Q: What does r2SCAN+D3(BJ) give for the bismuth indium sulfide BiInS<sub>3</sub> in #8?
A: The average distance from In to its 3 nearest neighbors is 2.559 Å.

Q: What does DFT-HSE06 give for a neutral Te vacancy (site 3 of 5) in a sheet of Bi2Sb2SeTe5 (20-atom cell) (remark: doubtful)?
A: The total spin moment m<sub>s</sub> of the cell is 0.000 Bohr magnetons.

Task: estimate the EAM (force field) result for the Fe-Ni compound Fe<sub>3</sub>Ni<sub>5</sub> in #10.
Answer: bulk elastic modulus 151 GPa

Task: estimate the DFT-PBEsol result for Si4GeC3 in P-43m.
Answer: E<sub>f</sub> 0.25 eV/atom

Task: estimate the DFT-PBEsol result for the (100) surface of lanthanum iridium silicide LaIrSi<sub>3</sub> in #107 (8.5 Å slab).
Answer: E<sub>surf</sub> 1.44 J/m²

Q: What does TPSS give for Y<sub>2</sub>ScInAl<sub>8</sub>N<sub>12</sub> in #8 (remark: doubtful: it includes the strain energy of another functional's geometry)?
A: The mixing energy relative to YScAl<sub>4</sub>N<sub>6</sub> and YInAl<sub>4</sub>N<sub>6</sub> in the Cm structure is -1.681 meV per atom.

Task: estimate the DFT-PBEsol result for the In<sub>Sn</sub> defect in a sheet of SnSb<sub>2</sub>Te<sub>4</sub> (1 of 4 replaced) (remark: doubtful).
Answer: total spin moment m<sub>s</sub> of the cell 0.252 Bohr magnetons and maximum atom-resolved spin moment 0.036 Bohr magnetons

Q: What does DFT-r2SCAN give for a Cl dopant on a S site in Mg3SSeTe in Imm2 (1 in every 5 substituted)?
A: The substitutional energy is 1.72 eV.

Task: estimate the DFT-PBE result for the Zr-Au compound Zr<sub>2</sub>Au in #139.
Answer: electronic DOS in a window of about ±0.2 eV centered on the Fermi energy 0.525 states/eV per atom and average electron speed at the Fermi level 4.182 10⁵ m/s

Task: estimate the DFT-r2SCAN result for O substituting for Cl in Ca3AsCl3 in Pm-3m (1 in 12).
Answer: unit-cell parameter a 5.712 Å, doped-site bond distance d<sub>avg</sub>, averaged over the 4 nearest neighbours 2.359 Å and ΔV/V (per-atom volumes) -2.060 %

Task: estimate the AM05 result for Zn<sub>2</sub>SeO in #115.
Answer: average volume per atom 16.4 Å^3/atom

Task: estimate the DFT-r2SCAN result for the (100) surface of orthorhombic NiGe in Pnma (8.1 Å film).
Answer: workfunction 4.75 eV

Task: estimate the DFT-r2SCAN result for a sheet of PbBr2 in Cmce (2 layers).
Answer: VBM depth below vacuum 7.23 eV

Task: estimate the PBE+D3(BJ) result for a sheet of BiSbS3 in C2/m (2 layers).
Answer: EA 4.95 eV

Q: What does PET-OMat-S (machine-learned potential) give for a 2D form of iron nickel bromide FeNi<sub>2</sub>Br<sub>6</sub> in #12 (1 monolayer) (remark: doubtful: it includes the strain energy of another functional's geometry)?
A: The E<sub>f</sub> is -0.54 eV/atom.

Q: What does MACE-MPA-0 (machine-learned potential) give for InGaAlSbAs2 in C2?
A: The average volume per atom is 27.4 Å^3/atom.

Task: estimate the DFT-r2SCAN result for Bi substituting for Sn in Cu3Sn in P63/mmc (1 in 6).
Answer: unit-cell parameter a 5.579 Å, c lattice constant 4.259 Å, doped-site bond distance d<sub>avg</sub>, averaged over the 12 nearest neighbours 2.841 Å and ΔV/V (per-atom volumes) 2.227 %

Q: What does DFT-PBE give for the (0001) surface of ilmenite-type ZnSnO3 in R-3 (14.3 Å film)?
A: The EA is 5.16 eV.

Q: What does rev-vdW-DF2 give for the (010) Nb<sub>2</sub>AsP surface in #44 (5.1 Å slab) (remark: doubtful: it includes the strain energy of another functional's geometry)?
A: The E<sub>surf</sub> is 2.75 J/m².

Q: What does vdW-DF-cx give for the (010) surface of tungsten molybdenum carbide WMoC in #18 (10.5 Å slab)?
A: The computed bandgap is 0.00 eV.

Task: estimate the PBE+D3(BJ) result for the neutral Se<sub>W</sub> defect (site 2 of 3) in W<sub>3</sub>MoSSe<sub>7</sub> in #156 (36 atoms per supercell).
Answer: computed energy gap between occupied and unoccupied states 0.000 eV

Task: estimate the DFT-r2SCAN result for the (010) surface of palladium nickel silicide PdNiSi<sub>2</sub> in #31 (5.4 Å slab).
Answer: E<sub>surf</sub> 1.82 J/m²

Q: What does SevenNet-l3i5 (machine-learned potential) give for NaLi<sub>3</sub>B<sub>4</sub>O<sub>8</sub> in #1?
A: The E<sub>f</sub> is -2.34 eV/atom.

Q: What does DFT (LDA) give for NbWS2Se2 in Cm (remark: doubtful: it includes the strain energy of another functional's geometry)?
A: The E<sub>f</sub> is -0.97 eV/atom.

Task: estimate the DFT-PBE result for a 2D form of MoW<sub>3</sub>P<sub>4</sub>Br<sub>4</sub>.
Answer: average nearest-neighbor distance 2.510 Å, vertical height h between the lowest and highest atoms 3.449 Å, unit-cell parameter a 6.524 Å, average distance from Mo to its 6 nearest neighbors 2.551 Å and average distance from W to its 6 nearest neighbors 2.551 Å

Q: What does DFT-PBEsol give for Pb substituting for Al (site 2 of 3) in GaAlP2 in P3m1 (1 in 9) (remark: doubtful)?
A: The total spin moment m<sub>s</sub> of the cell is 0.246 Bohr magnetons and the maximum atom-resolved spin moment is 0.027 Bohr magnetons.

Q: What does DFT-PBE give for the (110) D03 TaW<sub>3</sub> surface (9.0 Å slab)?
A: The E<sub>surf</sub> is 3.21 J/m².

Q: What does revPBE+D3(BJ) give for the (100) HInO<sub>2</sub> surface in #31 (9.8 Å slab) (remark: doubtful: it includes the strain energy of another functional's geometry)?
A: The E<sub>surf</sub> is 1.48 J/m².

Task: estimate the DFT-PBE result for N substituting for P (next to 2 Al and 2 Ga) in InGa2AlP4 in P-4m2 (1 in 16).
Answer: substitutional energy 0.67 eV

Q: What does HSE06@PBE give for the (10-10) surface of wurtzite CdTe in P63mc (8.1 Å film)?
A: The computed bandgap is 2.00 eV.
Experiment gives CdTe (P63mc) a band gap of 1.47 eV (film, UV-Vis absorption).

Task: estimate the HSE06@PBE result for the (110) surface of Cd3Se2Te in Cmc21 (4.3 Å film).
Answer: EA 3.40 eV

Task: estimate the revPBE+D3(BJ) result for the (10-10) surface of wurtzite InN in P63mc (6.2 Å film).
Answer: VBM depth below vacuum 5.02 eV